Simulation summary

Compound	Symmetry	Case	Functional	Remark	Result	lab value
U3BaK4O12	Im-3m	Pu replacing U (Pu_U), on 1 of 6 sublattice sites	HISS	-	calculated gap between filled and empty levels 3.869 eV; net spin moment of the cell 2 μB; largest spin moment on one atom 1.755 μB	-
Zn2HgCdTe4(010) slab	Cm	4.4-Å-thick slab	hybrid DFT (HSE06)	-	calculated smallest direct gap 3.002 eV	-
VMg4O5(001) slab	I4/m	4.2-Å-thick slab	hybrid DFT (HSE06)	not the ground state	surface energy 1.01 J/m²	-
MnLa4OS6	P63mc	neutral S-site vacancy (V_S) (3-fold site), relative to the pure elements, supercell of 24 atoms	DFT (PBEsol)	not the ground state	formation energy 3.72 eV	-
CuHf5Sb3	P63/mcm	neutral Hf antisite on the Cu site (Hf_Cu), relative to the pure elements, supercell of 36 atoms	r2SCAN+D3(BJ)-ATM	doubtful: it includes the strain energy of another functional's geometry	formation energy 2.86 eV	-
SiSSe	C2/m	As replacing S (As_S), 10% As-doped	rVV10	-	net spin moment of the cell 1 μB; largest spin moment on one atom 0.350 μB	-
KGeO6I	P312	neutral I interstitial (I_i), supercell of 54 atoms	r2SCAN+rVV10	doubtful: the moment doesn't fit the electron count, so bands are partly filled on this k-mesh	net spin moment of the cell 0.849 μB; largest spin moment on one atom 0.058 μB	-
Cu6InGa	P-6m2	neutral Cu vacancy (site 2 of 2), 24-atom cell, from the pure elements	r2SCAN+SOC	doubtful: it includes the strain energy of another functional's geometry	formation energy 0.60 eV	-
2H-vanadium diselenide	P63/mmc	free-standing 2D crystal, 2 ML	DFT (LDA)	-	work function 5.82 eV	VSe2 (P-3m1): work function = 5 eV (film, 1 layer, 300 K, synchrotron photoemission)
La2Pd2SiAs	P-6m2	-	DFT (PBEsol)	-	formation energy -1.09 eV per atom	-
Mg2Ir3Sb	P-3m1	-	DFT (PBEsol)	without LO-TO splitting	highest zone-center phonon 329 cm⁻¹	-
PdRh2Ti	P4/mmm	neutral Ti antisite on the Pd site (Ti_Pd), relative to the pure elements, supercell of 32 atoms	hybrid DFT (HSE06)	doubtful: it includes the strain energy of another functional's geometry	formation energy -1.08 eV	-